At the PBE level, low quartz (SiO<sub>2</sub>) (+1% (11-20) biaxial strain) shows a volume of 13.6 Å³ per atom. Measurements on unstrained SiO2 (P3221) find a volume of 12.56 Å³/atom (298 K, diffraction).
At the PBEsol level, K2OsBr6 (Fm-3m) shows a volume of 29.5 Å³ per atom. Experiment gives it a volume of 30.35 Å³/atom (diffraction).
According to r2SCAN, TaFeSr<sub>2</sub>O<sub>6</sub> (P4/mmm) (+1.6% uniaxial deformation along [100]) has a volume of 12.8 Å³ per atom. Measurements on unstrained TaFeSr2O6 (P21/c) find a volume of 12.57 Å³/atom (diffraction).
At the r2SCAN level, TiNbO4 (I-4m2) (-0.8% uniaxial strain along [110]) shows a volume of 12.4 Å³ per atom.
At the PBE+U level, CoFe<sub>3</sub>Tl<sub>4</sub>O<sub>8</sub> (P2) shows a volume of 13.8 Å³ per atom.
According to SevenNet-0 (machine-learned potential), Ga<sub>3</sub>YN<sub>4</sub> (Pm-3m) has a volume of 11.4 Å³ per atom.
According to LDA, TiSiO<sub>4</sub> (F-43m) has a volume of 20.3 Å³ per atom.
According to PET-OMat-S (machine-learned potential), AgCo2Ni (Pmm2) has a volume of 12.6 Å³ per atom.
At the PBE+D3(BJ) level, ordered W<sub>0.5</sub>Mo<sub>0.5</sub>Te<sub>2</sub> (P2<sub>1</sub>/m) shows a volume of 24.4 Å³ per atom.
At the GFN1-xTB (tight binding) level, Ga2Al2SbAs3 (Fmm2) (at 4 GPa) shows a volume of 22.5 Å³ per atom.
At the PET-MAD-S 1.6 (machine-learned potential) level, ordered Ge<sub>0.5</sub>Si<sub>0.5</sub>O<sub>2</sub> (Cc) (+1% (100) biaxial strain) shows a volume of 15.0 Å³ per atom.
According to PET-OMat-S (machine-learned potential), Al<sub>6</sub>CoIr<sub>5</sub> (Cmmm) (-2% uniaxial deformation along [100]) has a volume of 13.3 Å³ per atom.
At the MACE-MPA-0 (machine-learned potential) level, PbCa<sub>2</sub>P<sub>2</sub> (P-4m2) shows a volume of 26.9 Å³ per atom.
At the PBE level, Zn<sub>2</sub>HgCdTe<sub>4</sub> (Cm) (+1% uniaxial deformation along [010]) shows a volume of 33.0 Å³ per atom.
At the MACE-MPA-0 (machine-learned potential) level, beta-Zn<sub>2</sub>P<sub>2</sub>O<sub>7</sub> (C2/m) shows a volume of 11.2 Å³ per atom. In the lab, Zn2P2O7 (C2/c) shows a volume of 11.02 Å³/atom (350 K, diffraction).
According to MACE-MPA-0 (machine-learned potential), AlB2-type ErSi<sub>2</sub> (+1% uniaxial deformation along [0001]) has a volume of 18.9 Å³ per atom.
According to r2SCAN, Ca6MgTl (R-3m) (-3% biaxial strain in the (0001) plane) has a volume of 32.8 Å³ per atom.
According to PBE+U, Mn<sub>3</sub>Ca<sub>2</sub>Sr<sub>2</sub>F<sub>14</sub> (P-62m) has a volume of 13.8 Å³ per atom.
According to PBE, Co<sub>4</sub>YCeSi<sub>4</sub> (C2/m) has a volume of 15.0 Å³ per atom.
At the PBE level, ZnCa<sub>3</sub>F<sub>8</sub> (Cmmm) (-2.4% (100) biaxial strain) shows a volume of 14.9 Å³ per atom.
According to vdW-DF-cx, ZnHf<sub>3</sub> (Pmm2) has a volume of 19.7 Å³ per atom.
According to LAK, PbMg<sub>2</sub>Ba (P4/mmm) has a volume of 34.1 Å³ per atom.
According to r2SCAN+D3(BJ), AlB<sub>2</sub>N<sub>2</sub>P (Cm) (+1% (001) biaxial strain) has a volume of 11.4 Å³ per atom.
At the PBEsol level, Au4HfS4 (I-42m) shows a volume of 22.0 Å³ per atom.